Simulation summary

Experimentally, Pt (Fm-3m) has a C44 of 73.4 GPa (single crystal, 300 K, inelastic X-ray scattering), a Poisson's ratio of 0.38 (293 K), a longitudinal speed of sound of 4.08 km/s (polycrystal), a transverse speed of sound of 1730 m/s (293 K) and a Debye temperature of 240 K (fcc). We ran DFT-LDA on Pt and found that its elastic stiffness constant C44 is 87.41 GPa, its Voigt-Reuss-Hill Poisson ratio ν_VRH is 0.390, its longitudinal sound speed in the polycrystalline material is 4.309 km s⁻¹, its polycrystalline transverse sound velocity is 1.827 km s⁻¹ and its θD from the mean sound velocity is 250.9 K.

We ran PET-OMat-S (machine-learned potential) on MnFe2Ni9 (space group No. 123) and found that its elastic stiffness constant C44 is 134.0 GPa.

Experiment gives InN (P63mc) a C44 of 55 GPa (film, grazing-incidence inelastic x-ray scattering). When InN (at 3 GPa) is calculated with GFN1-xTB (tight binding), the elastic stiffness constant C44 is 22.85 GPa.

We ran PET-OMat-S (machine-learned potential) on Fe3Pb2 (space group R-3m) and found that its elastic stiffness constant C44 is 35.81 GPa, its Voigt-Reuss-Hill Poisson ratio ν_VRH is 0.312, its longitudinal sound speed in the polycrystalline material is 3.281 km s⁻¹, its polycrystalline transverse sound velocity is 1.716 km s⁻¹ and its θD from the mean sound velocity is 218.7 K.

We ran PET-OMAD-S (machine-learned potential) on In3Ga4N2As5 (space group R3m) and found that its elastic stiffness constant C44 is 16.26 GPa, its Voigt-Reuss-Hill Poisson ratio ν_VRH is 0.365, its HV (empirical estimate) is 3.155 GPa, its longitudinal sound speed in the polycrystalline material is 4.153 km s⁻¹, its polycrystalline transverse sound velocity is 1.913 km s⁻¹ and its θD from the mean sound velocity is 231.5 K.

We ran PET-OMat-S+D3(BJ) (machine-learned potential) on ordered HfS0.5Se1.5 (space group No. 156) and found that its elastic stiffness constant C44 is 15.69 GPa and its Voigt-Reuss-Hill Poisson ratio ν_VRH is 0.216.

We ran PET-OMat-S (machine-learned potential) on TaMo3N4 (space group R-3m) and found that its elastic stiffness constant C44 is 132.1 GPa, its Voigt-Reuss-Hill Poisson ratio ν_VRH is 0.401, its longitudinal sound speed in the polycrystalline material is 6.190 km s⁻¹, its polycrystalline transverse sound velocity is 2.520 km s⁻¹ and its θD from the mean sound velocity is 389.4 K.

Experiment gives Rh (Fm-3m) a C44 of 184 GPa (single crystal), a Poisson's ratio of 0.26 (fcc, 293 K), a longitudinal speed of sound of 6 km/s, a transverse speed of sound of 3.64 km/s and a Debye temperature of 480 K (fcc). We ran DFT-LDA on Rh and found that its elastic stiffness constant C44 is 224.6 GPa, its Voigt-Reuss-Hill Poisson ratio ν_VRH is 0.256, its longitudinal sound speed in the polycrystalline material is 6.627 km s⁻¹, its polycrystalline transverse sound velocity is 3.794 km s⁻¹ and its θD from the mean sound velocity is 530.3 K.

We ran MACE-MPA-0 (machine-learned potential) on Sr2TiPbO6 (space group No. 123) and found that its elastic stiffness constant C44 is 62.42 GPa.

We ran SevenNet-0 (machine-learned potential) on ZnIn6SiN8 (space group P3m1) and found that its elastic stiffness constant C44 is 48.62 GPa.

When ordered In0.75Al0.25Sb0.5As0.5 (space group No. 160) is calculated with PET-MAD-S 1.6 (machine-learned potential), the elastic stiffness constant C44 is 22.31 GPa, the Voigt-Reuss-Hill Poisson ratio ν_VRH is 0.291, the HV (empirical estimate) is 3.713 GPa, the longitudinal sound speed in the polycrystalline material is 3.974 km s⁻¹, the polycrystalline transverse sound velocity is 2.158 km s⁻¹ and the θD from the mean sound velocity is 230.5 K.

We ran SevenNet-0 (machine-learned potential) on Bi3AlO6 (space group R3) and found that its elastic stiffness constant C44 is 23.01 GPa, its Voigt-Reuss-Hill Poisson ratio ν_VRH is 0.410, its longitudinal sound speed in the polycrystalline material is 3.476 km s⁻¹, its polycrystalline transverse sound velocity is 1.357 km s⁻¹ and its θD from the mean sound velocity is 188.0 K.

We ran SevenNet-l3i5 (machine-learned potential) on WN (space group No. 186) and found that its elastic stiffness constant C44 is 34.48 GPa, its Voigt-Reuss-Hill Poisson ratio ν_VRH is 0.384, its longitudinal sound speed in the polycrystalline material is 5.331 km s⁻¹, its polycrystalline transverse sound velocity is 2.313 km s⁻¹ and its θD from the mean sound velocity is 340.2 K.

We ran SevenNet-l3i5 (machine-learned potential) on Bi2RuFeO6 (space group No. 146) and found that its elastic stiffness constant C44 is 42.77 GPa.

When AgScPt3O8 (space group R3m) is calculated with MACE-MPA-0+D3(BJ) (machine-learned potential), the elastic stiffness constant C44 is 15.28 GPa, the Voigt-Reuss-Hill Poisson ratio ν_VRH is 0.402, the longitudinal sound speed in the polycrystalline material is 4.578 km s⁻¹, the polycrystalline transverse sound velocity is 1.852 km s⁻¹ and the θD from the mean sound velocity is 269.1 K.

We ran SevenNet-l3i5 (machine-learned potential) on Li2TaNbSe6 (space group P4/m) and found that its elastic stiffness constant C44 is 6.52 GPa.

We ran rigid-ion Morse (force field) on Mg2GeSiO6 (space group R3) and found that its elastic stiffness constant C44 is 63.83 GPa, its Voigt-Reuss-Hill Poisson ratio ν_VRH is 0.302, its longitudinal sound speed in the polycrystalline material is 8.563 km s⁻¹, its polycrystalline transverse sound velocity is 4.559 km s⁻¹ and its θD from the mean sound velocity is 714.0 K.

When KBiHf2O6 (space group No. 123) is calculated with MACE-MPA-0 (machine-learned potential), the elastic stiffness constant C44 is 39.80 GPa, the Voigt-Reuss-Hill Poisson ratio ν_VRH is 0.328, the longitudinal sound speed in the polycrystalline material is 5.532 km s⁻¹, the polycrystalline transverse sound velocity is 2.796 km s⁻¹ and the θD from the mean sound velocity is 386.6 K.

When PdPt (space group P4/mmm) (on the lattice of NiPt) is calculated with EAM (force field), the elastic stiffness constant C44 is 152.3 GPa, the Voigt-Reuss-Hill Poisson ratio ν_VRH is 0.416, the longitudinal sound speed in the polycrystalline material is 5.356 km s⁻¹, the polycrystalline transverse sound velocity is 2.034 km s⁻¹ and the θD from the mean sound velocity is 295.2 K.

We ran PET-MAD-S 1.6 (machine-learned potential) on ordered Zr5Al0.5Ga0.5Sb3 (space group No. 162) and found that its elastic stiffness constant C44 is 51.60 GPa, its Voigt-Reuss-Hill Poisson ratio ν_VRH is 0.258, its longitudinal sound speed in the polycrystalline material is 4.885 km s⁻¹, its polycrystalline transverse sound velocity is 2.790 km s⁻¹ and its θD from the mean sound velocity is 332.9 K.

When fcc Sn is calculated with GGA-PBE, the elastic stiffness constant C44 is 15.30 GPa.

We ran PET-OMat-S (machine-learned potential) on ReMnAl2Ge2 (space group No. 115) and found that its elastic stiffness constant C44 is 56.74 GPa.

We ran MACE-MPA-0 (machine-learned potential) on TiNbN2 (space group No. 150) and found that its elastic stiffness constant C44 is 94.17 GPa.

We ran PET-MAD-S 1.6+D3(BJ) (machine-learned potential) on ordered In0.5Al0.5P0.5As0.5 (space group No. 156) and found that its elastic stiffness constant C44 is 27.36 GPa, its Voigt-Reuss-Hill Poisson ratio ν_VRH is 0.291, its HV (empirical estimate) is 5.005 GPa, its longitudinal sound speed in the polycrystalline material is 5.119 km s⁻¹, its polycrystalline transverse sound velocity is 2.778 km s⁻¹ and its θD from the mean sound velocity is 320.2 K.

When Hg2ZnTe3 (space group No. 156) is calculated with AM05 (remark: doubtful: the k-mesh, or the interpolation on it, may be too coarse), the elastic stiffness constant C44 is 13.18 GPa, the Voigt-Reuss-Hill Poisson ratio ν_VRH is 0.345, the longitudinal sound speed in the polycrystalline material is 2.889 km s⁻¹, the polycrystalline transverse sound velocity is 1.405 km s⁻¹ and the θD from the mean sound velocity is 145.3 K.

We ran PET-OMat-S (machine-learned potential) on Sb2RuFeO6 (space group No. 146) and found that its elastic stiffness constant C44 is 15.12 GPa, its Voigt-Reuss-Hill Poisson ratio ν_VRH is 0.362, its longitudinal sound speed in the polycrystalline material is 3.341 km s⁻¹, its polycrystalline transverse sound velocity is 1.554 km s⁻¹ and its θD from the mean sound velocity is 219.9 K.

In experiments on Sc (P63/mmc), the C44 is 27.5 GPa (single crystal, 300 K), the Poisson's ratio is 0.269, the longitudinal speed of sound is 5.57 km/s, the transverse speed of sound is 3.07 km/s (polycrystal, transducer transit time) and the Debye temperature is 359 K (hex, low-temperature value). When hcp Sc (space group No. 194) is calculated with PET-OMat-S (machine-learned potential), the elastic stiffness constant C44 is 26.44 GPa, the Voigt-Reuss-Hill Poisson ratio ν_VRH is 0.289, the longitudinal sound speed in the polycrystalline material is 5.237 km s⁻¹, the polycrystalline transverse sound velocity is 2.851 km s⁻¹ and the θD from the mean sound velocity is 325.2 K.

We ran RPBE on MgSnN2 (space group P3m1) (remark: doubtful) and found that its elastic stiffness constant C44 is 43.06 GPa, its Voigt-Reuss-Hill Poisson ratio ν_VRH is 0.282, its longitudinal sound speed in the polycrystalline material is 5.986 km s⁻¹, its polycrystalline transverse sound velocity is 3.299 km s⁻¹ and its θD from the mean sound velocity is 442.3 K.

When ordered Cd0.5Hg0.5S (space group No. 115) (cell parameters taken from CdHgSe2) is calculated with GGA-PBE (remark: doubtful), the elastic stiffness constant C44 is 19.69 GPa, the Voigt-Reuss-Hill Poisson ratio ν_VRH is 0.249, the longitudinal sound speed in the polycrystalline material is 3.011 km s⁻¹, the polycrystalline transverse sound velocity is 1.741 km s⁻¹ and the θD from the mean sound velocity is 183.9 K.

As measured, Sn3N4 (γ, spinel, Fd-3m) has a Vickers hardness of 11 GPa. We ran PET-OMat-S+D3(BJ) (machine-learned potential) on beta-Sn3N4 (space group P63/m) and found that its elastic stiffness constant C44 is 8.86 GPa, its Voigt-Reuss-Hill Poisson ratio ν_VRH is 0.411, its HV (empirical estimate) is 3.227 GPa, its longitudinal sound speed in the polycrystalline material is 4.919 km s⁻¹, its polycrystalline transverse sound velocity is 1.916 km s⁻¹ and its θD from the mean sound velocity is 252.5 K.

As measured, Nb0.5Mo0.5 (alloy, bcc, Im-3m) has a Debye temperature of 380 K (calorimetric). We ran GGA-PBE on NbMo (space group No. 221) and found that its elastic stiffness constant C44 is 61.27 GPa, its Voigt-Reuss-Hill Poisson ratio ν_VRH is 0.335, its longitudinal sound speed in the polycrystalline material is 5.902 km s⁻¹, its polycrystalline transverse sound velocity is 2.943 km s⁻¹ and its θD from the mean sound velocity is 383.9 K.

When In3Ga2NSb4 (space group No. 160) is calculated with PET-OMAD-S (machine-learned potential), the elastic stiffness constant C44 is 16.22 GPa.